Cs$_2$Zn$_2$W$_3$O$_{12}$ in R3; HSE06; calculated smallest valence-to-conduction band separation at the same k-point 5.80 eV
BiMg2AlO6 in R3; r2SCAN; density ρ 5.97 g/cm^3; energy relative to competing phases 50 meV/atom; E$_{coh}$ per atom 4.95 eV atom⁻¹
FeRh5 in P-3m1; r2SCAN; V/N 13.6 Å3/atom
K$_2$AgAsSe$_4$ in I$\bar{4}$2m, element: Ag; PBEsol, harmonic; lowest non-acoustic phonon frequency at Γ using the PBEsol functional (negative values denote imaginary modes) 28 1/cm; highest zone-centre vibrational frequency in PBEsol neglecting LO–TO splitting 274 1/cm; min ω$_{ph}$(q) over cell-doubling q (PBEsol, < 0 if imaginary) 17 1/cm; most negative phonon frequency (PBEsol, 0 if no imaginary modes) 0 1/cm; ω$_{max}$ (PBEsol phonons) 286 1/cm; PBEsol mean phonon frequency ⟨ω⟩ 119 1/cm
LaAl2 in P6/mmm; PBEsol; calculated band gap 0.00 eV; vs experiment: LaAl2 (Fd-3m): band gap 0 eV (a metal, no gap)
LiNiF4 in P21/c, element: Li; r²SCAN+U; energy above hull after full Li removal 69 meV/atom
BaCr$_2$As$_2$ in I4/mmm; r2SCAN; bulk modulus B$_0$ 55 GPa
KFeCuAs$_2$ in I$\bar{4}$m2; r2SCAN; formation energy per atom -0.34 eV atom⁻¹
TlAgCdSe$_2$ in P3m1; r²SCAN+rVV10; density ρ 7.29 g/cm^3; E$_{coh}$ per atom 2.89 eV atom⁻¹
copper carbodiimide (CuCN$_2$) in Cmcm; r2SCAN; density ρ 3.94 g/cm^3; energy relative to competing phases 318 meV/atom; E$_{coh}$ per atom 4.95 eV atom⁻¹; electronic density of states at the Fermi level N(E$_F$) 0.22 per eV per atom
vanadium(III) oxyfluoride (VOF) in P2$_1$3; r²SCAN+rVV10; density ρ 4.87 g/cm^3; energy relative to competing phases 93 meV/atom; E$_{coh}$ per atom 5.80 eV atom⁻¹; electronic density of states at the Fermi level N(E$_F$) 0.19 per eV per atom; vs experiment: VOF (rutile, P42/mnm): density 4.41 g/cm³ (X-ray density, X-ray cell)
DyMg in Pm-3m; PBE; V/N 27.1 Å3/atom; vs experiment: volume 27.13 Å³/atom (diffraction)